First-principles data

Q: What does r2SCAN+D4 give for FeI2 in P-3m1?
A: The spin moment of Fe is 3.52 μB.
As measured, FeI2 (P-3m1) has an ordered moment of 3.7 μB (CdI2 type, for Fe).

Task: estimate the r2SCAN0 result for L12 FePt3 in Pm-3m.
Answer: spin moment of Fe 3.97 μB and spin moment of Pt 0.59 μB
In experiments on it, the ordered moment is 3.3 μB (Cu3Au type, for Fe, atomically ordered, neutron diffraction).

Task: estimate the DFT (LDA) result for NaFeO2 in Pna21.
Answer: spin moment of Fe 2.96 μB
Experiment gives NaFeO2 (Pna21) an ordered moment of 4.2 μB (β, for Fe, 290 K).

Task: estimate the revPBE result for B20 FeGe in P2_13.
Answer: spin moment of Fe 1.20 μB
When FeGe (P213) is measured, the ordered moment is 1 μB (for Fe).

Q: What does DFT (PBE) give for LuFeO3 orthoferrite?
A: The spin moment of Fe is 3.53 μB.
In the lab, LuFeO3 (P63cm) shows an ordered moment of 2.84 μB (for Fe, 6 K, neutron diffraction).

Q: What does HSEsol give for full-Heusler Fe2MnSi?
A: The spin moment of Fe is 2.49 μB and the spin moment of Mn is 3.61 μB.
In the lab, Fe2MnSi (Fm-3m) shows an ordered moment of 2.3 μB (L2_1 full Heusler, for Mn, neutron diffraction).

Q: What does revPBE give for BaFeF4 in Cmc2_1?
A: The spin moment of Fe is 3.31 μB.
Experiment gives BaFeF4 (Cmc21) an ordered moment of 4.1 μB (for Fe, 4.2 K).

Q: What does PBE+D3 give for L12 FePd3 in Pm-3m?
A: The spin moment of Fe is 3.31 μB and the spin moment of Pd is 0.35 μB.
Measurements on it find an ordered moment of 2.73 μB (ordered AuCu3 type, for Fe) and an ordered moment of 0.34 μB (Cu3Au type, for Pd).

Q: What does LAK give for tetragonal Fe2B in I4/mcm?
A: The spin moment of Fe is 2.75 μB.
In the lab, Fe2B (I4/mcm) shows an ordered moment of 1.9 μB (tetragonal CuAl2-type, for Fe).

Task: estimate the PBE+U result for Fe2P in P-62m.
Answer: spin moment of Fe 2.92 μB
In the lab, Fe2P (P-62m) shows an ordered moment of 1.7 μB (single crystal, for Fe, 77 K, polarized neutron diffraction at liquid-nitrogen temperature).

Q: What does r2SCAN+D3 give for o-Fe7C3 in Pnma?
A: The spin moment of Fe is 2.43 μB.

Q: What does DFT (PBEsol) give for alpha-LiFePO4?
A: The spin moment of Fe is 3.25 μB.
Experimentally, it has an ordered moment of 3.93 μB (olivine, single crystal, for Fe, 10 K, single-crystal neutron diffraction).